Calculated properties

crystal	symmetry	system	experiment	method	remark	result
orthorhombic KCr₂OsO₆	C222₁, No. 20	-	-	DFT (r2SCAN)	-	calculated E_gap 1.2 eV
hexagonal LaRh₂Tl	P6₃/mmc, No. 194	-	-	DFT-PBE	-	calculated E_gap 0.0 eV
TbAuSn	P63mc	compare: structure	-	DFT-PBEsol	4f levels left out	V_PBEsol 22.86 Å3/atom; PBEsol formation energy -0.886 eV/atom
tetragonal WOBr₄	I4, No. 79	gap: HSE06, wavelength: 589, thickness: 500	-	r2SCAN+rVV10 with independent particles and HSE06's gap, where absorption reaches 1 per μm	-	photon energy at which the absorption coefficient reaches 1 μm⁻¹ 1.81 eV
tetragonal NaPd₄P₂	P4₂/mnm, No. 136	-	-	DFT-PBEsol	-	total magnetic moment per atom 0.0 Bohr magnetons per atom
hexagonal Tl₃PO₄	P6₃, No. 173	-	-	DFT-PBE	-	calculated E_gap 2.7 eV
monoclinic ordered Na₀.₅Li₀.₅BF₄	C2/m, No. 12	-	-	r2SCAN0	-	calculated E_gap 12.0 eV
rhombohedral Li₂Sr₂BN₃	R-3m, No. 166	-	-	derived from the RPA on formation and cohesion (on PBEsol's orbitals)	-	ΔEf per N atom (RPA) -2.22 eV
triclinic BaAl₂SiO₆	P1, No. 1	-	-	DFT (r2SCAN)	-	V/N 14 Å3/atom
monoclinic C₂O₂N₂S₂	C2/c, No. 15	-	-	r2SCAN+D4	-	volumetric mass density 2.24 g cm⁻³; E_compound − E_competing phases 368 meV/atom
Au2HgP2	Cmcm	-	-	r2SCAN+rVV10	-	bulk modulus 87 GPa
LuHO	P42/mmc	-	-	hybrid DFT (HSE06)	-	calculated smallest valence-to-conduction band separation at the same k-point 4.53 eV
Ca2Fe2Mo3O9	Cm	-	-	r2SCAN+U	-	V/N 12 Å3/atom
rhombohedral Na₃PrS₃	R-3c, No. 167	-	-	DFT (r2SCAN)	-	volumetric mass density 3.14 g cm⁻³; E_compound − E_competing phases 60 meV/atom
tetragonal PdPtBe₂	P4/mmm, No. 123	-	-	DFT (r2SCAN)	-	total magnetic moment per atom 0.0 Bohr magnetons per atom
orthorhombic Cs₂Na(BF₄)F₂	Amm2, No. 38	-	-	DFT (r2SCAN)	-	modulus of rigidity 14.2 GPa; Young's modulus of elasticity 36 GPa
monoclinic U₁₁N₉	C2/m, No. 12	without spin polarization	-	DFT (r2SCAN)	-	V/N 15 Å3/atom
rhombohedral LaBe₂H₇	R-3, No. 148	-	-	DFT (r2SCAN)	-	formation enthalpy -0.3 eV/atom
NiRuF6	R-3	-	-	DFT-PBE	-	volumetric mass density 4.39 g cm⁻³; E_compound − E_competing phases -31 meV/atom; cohesive energy of the solid 4.03 eV/atom
tetragonal Be(BF₄)₂	P-4, No. 81	-	-	DFT (r2SCAN)	-	ε∞ (r2SCAN) 1.75
LiIO3	P63	-	electronic permittivity = 3.06 (along c, measured optical dielectric tensor)	DFT (r2SCAN)	-	ε∞ (r2SCAN) 3.43
tetragonal CeCo₉Si₄	I4/mcm, No. 140	-	-	DFT-PBEsol	the magnetic order is undecided	total magnetic moment per atom 0.2 Bohr magnetons per atom
Mn2TeO6	Pmn21	-	-	DFT-PBE	-	V/N 13 Å3/atom
C3S2Cl4	P21/m	-	-	r2SCAN+D4	-	volumetric mass density 2.16 g cm⁻³; E_compound − E_competing phases 142 meV/atom